First-principles data

When Cd3Al2GaSb3Te3 [Cm, #8] is calculated with PBEsol, the longitudinal acoustic velocity (polycrystalline average) is 3.742 km/s, the aggregate shear-wave velocity VS is 1.989 km/s and the Debye temperature from elastic wave velocities is 209.9 K.
When Li2AlIrO4 [P2/m, #10] is calculated with PBEsol, the ΔEf is -1.91 eV per atom.
We ran PBEsol on Cu3Au-type Mn3Ge (uniaxial [001] strain of +2.4%) and found that its lowest ω_opt(Γ) (< 0 if imaginary) is 183.8 cm⁻¹.
We ran AM05 on CaIr3B [Pm-3m, #221] and found that its ΔEf is -0.25 eV per atom.
When SrPdPt2O6 [Cmmm, #65] ((100) in-plane biaxial strain of +4.5%) is calculated with SevenNet-0 (machine-learned potential), the lowest ω_opt(Γ) (< 0 if imaginary) is 78.14 cm⁻¹.
We ran WC on Sr2Ga2Al2TeS7 [Cm, #8] and found that its V/N is 24.0 Å^3/atom.
When WMo2Pt [Ama2] is calculated with PBEsol, the DOS within ~0.2 eV of EF is 0.920 states/eV per atom, the arithmetic mean of the Voigt and Reuss shear moduli is 102.2 GPa, the Young's modulus (Voigt–Reuss–Hill average) is 275.4 GPa, the isotropic Poisson ratio (VRH) is 0.347, the longitudinal acoustic velocity (polycrystalline average) is 5.313 km/s and the aggregate shear-wave velocity VS is 2.570 km/s.
We ran AM05 on La2Cu3Si [Pmm2] and found that its ΔEf is -0.34 eV per atom.
We ran r²SCAN on Ti2IrCu5 [C222] and found that its mass density is 9.679 g/cm3, its average nearest-neighbor distance ⟨dNN⟩ is 2.579 Å, its a is 5.256 Å, its cell parameter along the b axis is 7.434 Å, its c-axis lattice parameter is 5.319 Å and its ⟨d⟩ from the Cu site to its 12 NNs is 2.639 Å.
When Pb3Sn2CdTe6 [C2/m, #12] is calculated with PBEsol (remark: without LO-TO splitting), the highest optical phonon frequency at Γ is 113 cm⁻¹.
In experiments on CuV2O6 (P-1), the ordered moment is 0.7 μB (triclinic, for Cu, 0 K, powder neutron diffraction with NMR extrapolation). We ran rMS-RPBEl on CuV2O6 (copper(II) metavanadate) [P-1, #2] and found that its largest local spin magnetic moment μ_spin is 0.624 μB.
When Y2AlInCl8 [P-1] is calculated with evGW@r2SCAN, the computed minimum direct band gap is 5.053 eV.
We ran r²SCAN on MgBi2O6 [P-31m] and found that its V/N is 12.9 Å^3/atom.
When Sc2GeTe [P63/mmc, #194] (uniaxial strain ∥ [11-20]: +3.6%, transverse dimensions constant) is calculated with HSE06, the DOS within ~0.2 eV of EF is 0.107 states/eV per atom, the ΔE vs. the undeformed cell is 11.19 meV per atom and the longitudinal stress in uniaxial tension (+) or compression (−) is 4.190 GPa.
As measured, unstrained SnO2 (P42/mnm) has a band gap of 3.6 eV (bulk). We ran MGGAC on rutile tin(IV) oxide [P42/mnm, #136] ((100) in-plane biaxial strain of -0.75%) and found that its computed minimum direct band gap is 2.339 eV.
When Ta4Pd5Pt [Cmmm, #65] is calculated with PBEsol, the V/N is 15.6 Å^3/atom.
In experiments on ScTe (P63/mmc), the volume is 24.71 Å³/atom (293 K, diffraction). We ran MS2 on ScTe [P63/mmc] and found that its V/N is 25.0 Å^3/atom.
When PbGeSeTe [R3m] is calculated with MVS, the computed energy gap is 0.70 eV.
When Pt3Ni2Au [P4/mmm, #123] is calculated with HSE06 (remark: doubtful: the run may have ended in a false, metastable or unconverged electronic or spin state), the DOS within ~0.2 eV of EF is 0.358 states/eV per atom and the DOS spin polarization near EF is -26.97 %.
When Ga3BP3Sb [Amm2, #38] is calculated with r²SCAN, the ΔEf is -0.28 eV per atom.
When SnGe7C4 [C2, #5] is calculated with PBEsol, the V/N is 15.7 Å^3/atom.
We ran PET-MAD-S 1.6 (machine-learned potential) on Sc2Se3 [C2/c] and found that its V/N is 24.2 Å^3/atom.
We ran LDA on Tl2O6BrCl [R3m] and found that its mean clamped-ion dielectric constant is 3.641, its static refractive index n(0) averaged over directions is 1.908 and its ne − no is -0.172.
When CsRbAsBr5 [Imm2, #44] is calculated with PBEsol, the V/N is 37.0 Å^3/atom.